Computed values

When 2H-CsNiF3 is calculated with r2SCAN+U, the E_AFM − E_FM at the same geometry is 0.0 meV per magnetic atom, the change in ferromagnetic stabilization energy per 1% increase in volume is 0.00 meV per magnetic atom, the ratio of local moment magnitudes in the ferromagnetic state to those in the antiferromagnetic state is 1.00, the relative volume difference between parallel and antiparallel spin alignments (parallel minus antiparallel) is 0.00 %, the absolute value of the change in E(↑↓) − E(↑↑) for a volume expansion of 1% is 0.00 meV per magnetic atom and the magnitude of ΔV/V needed to equalise the energies of the two magnetic phases is 11.7 %.

When Mn1 O4 Se1 (α, NiSO4 type, Cmcm) is measured, the density is 4.175 g/cm³ (X-ray density). When Mn1 O4 Se1 (I-4) is calculated with r2SCAN+U, the volumetric mass density is 2.86 g/cm^3.

When Cu1 O3 V1 (Cmcm) is calculated with r2SCAN meta-GGA, the maximum local magnetic moment is 0.71 μB and the saturation magnetization is 0.34 T.

When NiPdF4 (I-4m2) is calculated with r2SCAN+U, the maximum local magnetic moment is 1.75 μB, the saturation magnetization is 0.00 T and the energetic preference for ferromagnetism over the lowest-lying alternative ordering is -70 meV per magnetic atom.

Experiment gives B2O3 (P3121) a volume of 9.05 Å³/atom (diffraction). When B2O3 (Cm) is calculated with HSE06 hybrid DFT, the V/N is 12 Å³/atom.

We ran r2SCAN+rVV10 on MgFe(OH)4 (P-3m1) and found that its maximum local magnetic moment is 3.44 μB and its saturation magnetization is 0.00 T.

We ran r2SCAN meta-GGA on Ca1 Cs2 I6 Y1 (P-6m2) and found that its net spin moment is 0.0 μB/atom.

We ran r2SCAN+rVV10 on F4 O1 Rb1 Ru1 (P21/m) and found that its shear modulus of elasticity is 16 GPa and its Young's modulus (Y) is 40 GPa.